formula	symmetry	system	functional	remark	highest-frequency Γ mode without LO–TO splitting [cm⁻¹]	measured
ordered Sc0.5Al0.5N	P3m1, No. 156	-	PET-MAD-S 1.6 (machine-learned potential)	without LO-TO splitting	705	-
beta-Si3N4	-	P63/m before relaxation	PBEsol	without LO-TO splitting	1040	highest zone-centre phonon = 1047 cm⁻¹ (Raman)
Pd3Cu3Sn2	P-6m2, No. 187	-	PBEsol	without LO-TO splitting	222	-
NaNCO	R3m	+1% biaxial strain in the (0001) plane	PBEsol	without LO-TO splitting	2262	-
ordered In0.5Al0.5P	P3m1, No. 156	-	PET-OMAD-S (machine-learned potential)	without LO-TO splitting	405	-
rock-salt RbCl	Fm-3m	at 0.5 GPa	PBE	without LO-TO splitting	111	RbCl (Fm-3m): highest zone-centre phonon = 118 cm⁻¹ (film, far-infrared transmission)
omega-phase Ti	-	-	PBEsol	without LO-TO splitting	224	-
rock-salt CaSe	-	at 2 GPa	PBE+D3(BJ)	without LO-TO splitting	201	CaSe (Fm-3m) at ambient pressure: highest zone-centre phonon = 168 cm⁻¹ (single crystal, infrared reflection)
NaO4Re	I41/a	-	PBEsol	without LO-TO splitting	975	-
NaCl	-	-	PBEsol	without LO-TO splitting	171	NaCl (Fm-3m): highest zone-centre phonon = 164 cm⁻¹ (film, far-infrared transmission)
SrZn5	P6/mmm, No. 191	-	PBEsol	without LO-TO splitting	218	-
Na2Zn	I4/mcm, No. 140	-	PBEsol	without LO-TO splitting	231	-
hcp Mg	P63/mmc, No. 194	under biaxial strain of +4.5% in the (10-10) plane	PBE+rVV10L	without LO-TO splitting	214	unstrained Mg (hcp, P63/mmc): highest zone-centre phonon = 7.23 THz (290 K, Γ3+ mode, from force-constant fit to measured phonon data)
HfZrTiN3	I4mm, No. 107	-	PET-OMAD-S (machine-learned potential)	without LO-TO splitting	630	-
tetragonal HfH2	-	-	PBEsol	without LO-TO splitting	1385	-
TaVN2	Imm2	-	PBEsol	without LO-TO splitting	675	-